Calculated properties

In the lab, Nd2W2O9 (P21/c) shows a volume of 12.76 Å³/atom (290 K, diffraction). MACE-MPA-0+D3(BJ) (machine-learned potential) predicts that Nd2W2O9 (space group P-1) has an atomic volume of 13 A^3/atom.

DD-RSH-CAM gives strontium hexafluorozirconate (space group Fm-3m) a theoretical direct band gap of 14.08 eV.

DD-RSH-CAM gives MgCdSe2 (space group R3m) a theoretical direct band gap of 2.728 eV.

PET-OMat-S (machine-learned potential) predicts that Cs3RbI4 (space group Cmmm) (remark: without LO-TO splitting) has a highest phonon wavenumber at q = 0 (without LO–TO splitting) of 65 cm-1.

PBEsol gives FrRb2Ag3P2 (space group R-3m) (remark: without LO-TO splitting) a highest phonon wavenumber at q = 0 (without LO–TO splitting) of 311 cm-1.

r2SCAN gives KAuSe (space group Cmcm) a theoretical direct band gap of 2.472 eV.

PBEsol gives BaHSI (space group P63mc) an atomic volume of 32 A^3/atom.

r²SCAN+D3(BJ) predicts that BiAsSe (space group C2/m) (at 0.5 GPa) has an atomic volume of 27 A^3/atom.

PBEsol+SOC gives PtAg3 (space group Pm-3m) (remark: doubtful) a density of states within about 0.2 eV of the Fermi energy of 0.342 states/eV per atom.

PBEsol gives Hf4PbGe (space group I422) an atomic volume of 21 A^3/atom.

PET-OMat-S+D3(BJ) (machine-learned potential) predicts that La5NaS8 (space group I-4) has a compression modulus of 70 GPa.

r2SCAN gives In3GaS6 (space group R3) a unit-cell edge length a of 6.491 Å, a cell length c of 17.45 Å, a density ρ of 4.746 g/cc and a mean nearest-neighbour distance of 2.502 Å.

LDA (VWN) predicts that AuSn (space group P21/m) has a density of states within about 0.2 eV of the Fermi energy of 0.411 states/eV per atom and an average electron speed at the Fermi level of 10.10 10⁵ m/s.

SG4 gives LiSrP (space group P-6m2) (+2.4% biaxial strain in the (11-20) plane, other dimensions held) a theoretical band gap of 0.6 eV.

HISS predicts that Hf2GaC (space group R-3m) (-0.75% axial strain in the [11-20] direction) has a density of states within about 0.2 eV of the Fermi energy of 0.218 states/eV per atom, an average electron speed at the Fermi level of 6.900 10⁵ m/s, a strain energy per atom of 0.801 meV/atom and a uniaxial stress (tension positive) of -2.117 GPa.

r²SCAN+D3(BJ) gives HfSn2S4Se2 (space group Cm) (-1.2% biaxial strain in the (001) plane) (remark: without LO-TO splitting) a highest phonon wavenumber at q = 0 (without LO–TO splitting) of 337 cm-1.

LDA predicts that Li2TlGaTe4 (space group I-4) (remark: doubtful) has an electron effective mass of 0.41 m_0.

r2SCAN predicts that Ti2VPt (space group P4/mmm) has a ρλ perpendicular to the c-axis of 7.013 10⁻¹⁶ Ω m² and a ρ_0λ along c of 13.71 10⁻¹⁶ Ω m².

r²SCAN+D3(BJ) gives Sc2ZnAl (space group P4/mmm) ((110) biaxial strain, ε = +1%) a density of states within about 0.2 eV of the Fermi energy of 0.567 states/eV per atom, an average electron speed at the Fermi level of 3.871 10⁵ m/s, a strain energy per atom of 2.387 meV/atom and an average in-plane stress (tensile positive) of 1.965 GPa.

r2SCAN gives Si2Al (space group P4/mmm) a density of states within about 0.2 eV of the Fermi energy of 0.372 states/eV per atom, an average electron speed at the Fermi level of 10.55 10⁵ m/s, a direction-averaged Drude plasma frequency of 10.85 eV, an intraband plasma energy for polarisation parallel to the basal plane of 10.97 eV, a bare c-axis plasma frequency ω_p,c of 10.62 eV and a mean ρ_0 × λ over crystal directions of 5.886 10⁻¹⁶ Ω m².

PBEsol gives TiSiC2 (space group P63mc) (-1.5% biaxial strain in the (10-10) plane) an atomic volume of 11 A^3/atom.

PBEsol gives copper(I) nitrate (space group R-3c) a formation enthalpy of -0.3 eV/atom.

In the lab, GaTe (layered, C2/m) shows a band gap of 1.8 eV (0 K). HISS+SOC gives gallium telluride (space group Cm) a theoretical band gap of 0.8 eV.

HSE06 predicts that lead metatantalate (space group P4/mmm) (+0.75% axial strain in the [001] direction) has a theoretical direct band gap of 3.797 eV.